{"compound": "Sn5Si3", "space_group": "Cm", "system": "+2.25% shear strain between [010] and [001]", "method": "r2SCAN meta-GGA", "strain energy per atom [meV per atom]": 1.690, "shear stress σs [GPa]": 0.835}
{"compound": "TiW4Ru5", "space_group": "P4/mmm", "system": "+0.8% biaxial strain in the (001) plane", "method": "r2SCAN meta-GGA", "mean atomic volume [Å³/atom]": 14.8}
{"compound": "Zr2Si3C3Sn2", "space_group": "R3m", "method": "SevenNet-0 (machine-learned potential)", "remark": "doubtful: it includes the strain energy of another functional's geometry", "ΔEf [eV/atom]": 0.23}
{"compound": "Ge2SnSiO8", "space_group": "P1", "system": "-2.25% biaxial strain in the (001) plane, other dimensions held", "method": "GGA-PBEsol", "calculated lowest direct band-gap energy E_dir [eV]": 3.402}
{"compound": "Co2Ni3Si10", "space_group": "R-3m", "method": "MACE-MPA-0 (machine-learned potential)", "bulk modulus [GPa]": 179}
{"compound": "Hf2Zr2TiN5", "space_group": "R-3m", "system": "+0.5% biaxial strain in the (0001) plane", "method": "GGA-PBEsol", "lattice constant a [Å]": 3.176, "lattice parameter c [Å]": 38.51, "calculated density [g cm⁻³]": 9.737, "mean nearest-neighbour (NN) spacing [Å]": 2.223, "min. N–1NN distance [Å]": 2.186, "largest N–ligand distance in the first coordination shell [Å]": 2.297}
{"compound": "Na2BiSbO6", "space_group": "R3", "method": "MACE-MPA-0 (machine-learned potential)", "bulk modulus [GPa]": 110}
{"compound": "GaAl2P2As", "space_group": "Imm2", "method": "GFN1-xTB (tight binding)", "remark": "without LO-TO splitting", "highest Γ-point phonon frequency [1/cm]": 397}
{"compound": "TaW2N3", "space_group": "R32", "system": "+1% biaxial strain in the (0001) plane", "method": "GGA-PBEsol", "calculated electronic band gap [eV]": 0.00}
{"compound": "Zr3Mo4CrN8", "space_group": "P3m1", "system": "+0.8% uniaxial strain along [0001]", "method": "PET-OMat-S (machine-learned potential)", "mean atomic volume [Å³/atom]": 10.8}
{"compound": "TiHf2NbSe8", "space_group": "Cmm2", "method": "DFT-LDA", "density of states N(E) averaged over approximately EF ± 0.4 eV [states/eV per atom]": 0.473}
{"compound": "Au2GeS3", "space_group": "Imm2", "method": "GGA-PBEsol", "mean atomic volume [Å³/atom]": 21.4}
{"compound": "ZnSe", "space_group": "Fm-3m", "method": "GGA-PBEsol", "remark": "without LO-TO splitting", "highest Γ-point phonon frequency [1/cm]": 84, "expt.": "ZnSe (zinc blende, F-43m): highest zone-centre phonon 205 cm⁻¹ (powder, 300 K, Raman scattering)"}
{"compound": "Na6S5O", "space_group": "P31m", "system": "-1.5% biaxial strain in the (0001) plane", "method": "r2SCAN meta-GGA", "mean atomic volume [Å³/atom]": 20.5}
{"compound": "SrCaTi2O6", "space_group": "I-42m", "system": "+1.5% shear strain between [100] and [001]", "method": "GGA-PBEsol", "me* [m_0]": 0.77}
{"compound": "AuSbS2", "space_group": "P4mm", "method": "HSEsol", "calculated electronic band gap [eV]": 0.00}
{"compound": "Hg2Zn2SeTe3", "space_group": "R3m", "method": "Stillinger-Weber (force field)", "wavenumber of the lowest-lying optical phonon at the Brillouin zone centre (negative if imaginary) [1/cm]": 31.49}
{"compound": "Sc5In2N7", "space_group": "C2/m", "system": "-1.5% biaxial strain in the (001) plane", "method": "PW91", "me* [m_0]": 0.39}
{"compound": "RuWO5", "space_group": "I4mm", "system": "on the lattice of SnWO5", "method": "GGA-PBEsol", "net spin moment [μB/atom]": 0.46}
{"compound": "Zn5S2Te3", "space_group": "R3m", "method": "PET-OMAD-S (machine-learned potential)", "mean atomic volume [Å³/atom]": 24.4}
{"compound": "Au2Bi", "space_group": "P63/mmc", "system": "at 1.5 GPa", "method": "r2SCAN meta-GGA", "density of states N(E) averaged over approximately EF ± 0.2 eV [states/eV per atom]": 0.345}
{"compound": "Zn5C2Te", "space_group": "P-62m", "system": "-3% biaxial strain in the (0001) plane", "method": "GGA-PBE", "(0001) out-of-plane strain [%]": 0.830}
{"compound": "Ge4SSe7", "space_group": "Pm", "method": "rev-vdW-DF2", "mean atomic volume [Å³/atom]": 23.0}
{"compound": "ZrWN2", "space_group": "P-6m2", "system": "+1% uniaxial strain along [0001]", "method": "GGA-PBE", "average transverse strain [%]": -0.225}
{"compound": "InScN2", "space_group": "P3m1", "method": "DFT-LDA", "mean atomic volume [Å³/atom]": 14.4}
{"compound": "Sc3AlN4", "space_group": "P-6m2", "method": "GW (G0W0 from PBEsol)", "calculated lowest direct band-gap energy E_dir [eV]": 2.920}
{"compound": "alpha-boron", "system": "+2.4% shear strain between [1-100] and [0001]", "method": "GGA-PBEsol", "remark": "without LO-TO splitting", "highest Γ-point phonon frequency [1/cm]": 1189}
{"compound": "nickel disilicide", "space_group": "Fm-3m", "system": "+3% uniaxial strain along [001], other dimensions held", "method": "r2SCAN meta-GGA", "remark": "without LO-TO splitting", "highest Γ-point phonon frequency [1/cm]": 324}
{"compound": "Ru2HgSi", "space_group": "P4/mmm", "system": "-2.4% uniaxial strain along [110]", "method": "GGA-PBE", "calculated electronic band gap [eV]": 0.00}
{"compound": "Ti5C2N3", "space_group": "I4/mmm", "system": "+1% biaxial strain in the (110) plane", "method": "GGA-PBE", "density of states N(E) averaged over approximately EF ± 0.2 eV [states/eV per atom]": 0.343, "strain energy per atom [meV per atom]": 3.763, "mean in-plane normal stress in the tension-positive convention [GPa]": 5.826}
{"compound": "TiPtAl2", "space_group": "Fm-3m", "method": "r2SCAN meta-GGA", "density of states N(E) averaged over approximately EF ± 0.2 eV [states/eV per atom]": 0.443, "average vF [10⁵ m/s]": 4.363, "spin polarization around the Fermi energy [%]": 81.25, "isotropic shear modulus μ (Hill approximation) [GPa]": 72.62, "Young's modulus (Voigt–Reuss–Hill average) [GPa]": 188.2, "elastic tensor component C11 [GPa]": 221.6}
{"compound": "CoAgZn2", "space_group": "P4/mmm", "method": "r2SCAN meta-GGA", "remark": "doubtful", "density of states N(E) averaged over approximately EF ± 0.2 eV [states/eV per atom]": 0.463}